DFT results

Compound  Symmetry  Case  measured  Functional  Remark  Result
Hf3ZrO8  P-42m  +1% biaxial strain in the (001) plane  -  PET-MAD-S 1.6 (machine-learned potential)  -  strain energy 4.093 meV per atom; avg. in-plane stress (+ = tension) 5.795 GPa
Mn3La4O10  I4/mmm  -  -  PBE+U  -  largest local spin magnetic moment μ_spin 4.220 μ_B
In3GaN4  Pm  -0.75% biaxial strain in the (001) plane  -  CHGNet 0.3.0+D3(BJ) (machine-learned potential)  -  V/N 14.4 A^3/atom
WS2 (tungsten disulfide)  P63/mmc  -  band gap 1.35 eV (layer-type)  PBE0  -  theoretical VBM–CBM gap 2.10 eV
Sc2YLaO6  P-3m1  -  -  r²SCAN  -  directionally averaged hole effective mass (harmonic mean) 1.582 m_e
Cu2Li  P-3m1  on the lattice of LiAg2  -  r²SCAN  -  lowest zone-center optical phonon frequency (negative if imaginary) 88.88 cm-1
Zr10Ge7  P-31m  -  -  PBEsol  -  heat of formation -0.90 eV/atom
WMoS2Se2  -  sheet, +2.25% biaxial strain in its plane  -  PBEsol  -  valence band maximum below the vacuum level 5.54 eV
Nb2CN  Pmmm  Pmmm order  -  PBEsol  -  V/N 10.8 A^3/atom
Ga6P5As  P3m1  -  -  PBEsol  without LO-TO splitting  highest phonon wavenumber at q = 0 (without LO–TO splitting) 381 cm-1
WO2Cl  P4/mmm  -0.8% biaxial strain in the (001) plane  -  LDA  doubtful: the k-mesh, or the interpolation on it, may be too coarse  unit-cell edge length c 4.779 Å; shortest Cl nearest-neighbour distance 2.390 Å; longest Cl–neighbour distance in the first coordination sphere 2.390 Å; ε⊥ (normal to the (001) plane) 0.228 %
MoW3S8  P-6m2  +4.5% biaxial strain in the (0001) plane  Mo0.25W0.75S2 (alloy, P63/mmc): band gap 2.27 eV (1 layer, 300 K, scanning tunnelling spectroscopy)  r2SCAN+rVV10  -  theoretical Eg (direct) 1.143 eV
NiNa2Cl4  I41/amd  +4.5% biaxial strain in the (001) plane  -  PBEsol  -  net magnetization 0.29 Bohr magnetons per atom
hcp lithium metal  -  +2% uniaxial strain along [11-20], other dimensions held  -  r2SCAN+rVV10  -  DOS near EF (about ±0.2 eV) 0.459 states/eV per atom; Fermi velocity averaged over the Fermi surface 8.417 10⁵ m/s; strain energy 0.570 meV per atom; σ_uniaxial (tensile > 0) 0.330 GPa
spinel zirconium(IV) nitride  -  -  Zr3N4 (I-43d): volume 10.94 Å³/atom (diffraction)  PET-OMat-S (machine-learned potential)  -  V/N 13.7 A^3/atom
Si7Ge  P-43m  -  -  PBE  -  ν_VRH 0.214; calculated Vickers hardness (empirical relation) 9.111 GPa; polycrystalline P-wave velocity 7.871 km/s; S-wave velocity of the polycrystalline material 4.749 km/s; Debye temperature ΘD from the average sound velocity 567.6 K